| crystal | space group | case | method | remark | result | experiment |
|---|---|---|---|---|---|---|
| Hf2Al | P63/mmc | - | DFT (LDA) | - | average volume per atom 18.8 A^3/atom | - |
| Hf4C2SbAs | P-6m2 | - | hybrid DFT (HSE06) | - | computed electronic band gap 0.00 eV | - |
| In6N2P3Sb | Pm | S(P) center (site 2 of 3), 1/6 substitution | DFT (r2SCAN) | - | lattice constant a 5.685 Å; lattice constant b 4.038 Å; cell length c 12.17 Å; average of the 4 shortest interatomic distances from the doping site 2.629 Å; volume change per atom 0.598 % | - |
| Li2TeS3 | P2_1/c | (001) surface, 3.8 Å slab | DFT (PBEsol) | - | conduction band minimum below the vacuum level 3.98 eV | - |
| Hf2ZrSnSe8 | P2/m | neutral Li interstitial, 24-atom cell | HSE06+D3(BJ) | - | DOS near EF (about ±0.4 eV) 0.142 states/eV per atom | - |
| Zr3W3Al2C4 | P3m1 | neutral W-on-Zr antisite (site 3 of 3), 48-atom cell | HISS | - | DOS near EF (about ±0.4 eV) 0.329 states/eV per atom | - |
| Ge2SeTe | Cm | (010) surface, 4.0 Å slab | LAK | - | ionization potential 5.03 eV | - |
| CaFeNiAs2 | I-4m2 | (100) surface, 6.0 Å slab | DFT (PBEsol) | not the ground state | surface formation energy 1.32 J/m^2 | - |
| TiNb2 | Cmcm | (001) surface, 9.5 Å film | DFT (r2SCAN) | - | DOS near EF (about ±0.2 eV) 1.355 states/eV per atom | - |
| ZrAg5 | P4/mmm | - | EAM (force field) | - | elastic modulus C44 51.69 GPa; Poisson's ratio from the Hill-averaged bulk and shear moduli 0.381; longitudinal sound velocity vl (polycrystalline) 3.728 km s⁻¹; isotropic aggregate VS 1.636 km s⁻¹; ΘD (elastic) 209.1 K | - |
| lutetium digermanate | C2/m | neutral v(O) center (site 2 of 3), 33-atom supercell, elemental reference states | r2SCAN+rVV10 | - | ΔEf 4.57 eV | - |
| NpCuPO | P4/nmm | Y(Np) center, 1/8 substitution | hybrid DFT (HSE06) | - | M_tot per cell 21.3 Bohr magnetons; largest atomic spin magnetic moment 2.837 Bohr magnetons | - |
| W2IrCo | P4/mmm | Cu(Co) center, 1/8 substitution | hybrid DFT (HSE06) | - | substitution energy E_sub 0.26 eV | - |
| HfZrNbS6 | P312 | sheet, 1 layer | vdW-DF3-opt2 | - | DOS near EF (about ±0.2 eV) 0.524 states/eV per atom | - |
| CaLaSe2 | P4/mmm | - | DFT (r2SCAN) | - | formation energy -2.24 eV/atom | - |
| WMoS3Se | P2/m | - | r2SCAN+D3(BJ) | - | computed electronic band gap 0.90 eV | - |
| Sr2GeAsSb | P-1 | (010) surface, 14.0 Å slab | rMS-RPBEl | - | DOS near EF (about ±0.2 eV) 0.115 states/eV per atom | - |
| lead hafnium oxide | P2_1/m | (010) surface, 10.3 Å slab | DFT (PBEsol) | - | surface formation energy 0.81 J/m^2 | - |
| beryllium diphosphide | P4_12_12 | (001) surface, 8.5 Å slab | MGGAC | - | conduction band minimum below the vacuum level 4.07 eV | - |
| orthorhombic MgSiN2 | Pna21 | Ge substituting for N (site 2 of 2), 1 in 16 | hybrid DFT (HSE06) | - | computed largest energy gap near the Fermi level 2.010 eV; computed E_LUMO − E_HOMO 1.313 eV; M_tot per cell 1 Bohr magnetons; largest atomic spin magnetic moment 0.235 Bohr magnetons | undoped MgSiN2 (wurtzite-type superstructure, orthorhombic, Pna21): band gap = 5.6 eV (powder, X-ray absorption and emission spectroscopy) |
| YNi3Zn2 | Cmmm | Ti(Y) center, 1/6 substitution | DFT (r2SCAN) | - | lattice constant a 4.990 Å; lattice constant b 8.409 Å; cell length c 4.027 Å; average of the 18 shortest interatomic distances from the doping site 3.011 Å; volume change per atom -1.744 % | - |
| MoCo8 | I4/mmm | - | EAM (force field) | doubtful: it relaxed to a cell whose proportions differ from the given one's by over 8% | elastic modulus C44 119.3 GPa; Poisson's ratio from the Hill-averaged bulk and shear moduli 0.390; longitudinal sound velocity vl (polycrystalline) 4.922 km s⁻¹; isotropic aggregate VS 2.093 km s⁻¹; ΘD (elastic) 310.6 K | - |
| AuAg4In | - | (100) film, thickness: approx. 13 Å, indexing: ordered cell, substitution: Cu for outermost Ag | DFT (r2SCAN) | - | DOS near EF (about ±0.2 eV) 0.291 states/eV per atom | - |
| HfTi4Zn5 | P4/mmm | - | hybrid DFT (HSE06) | - | computed electronic band gap 0.00 eV | - |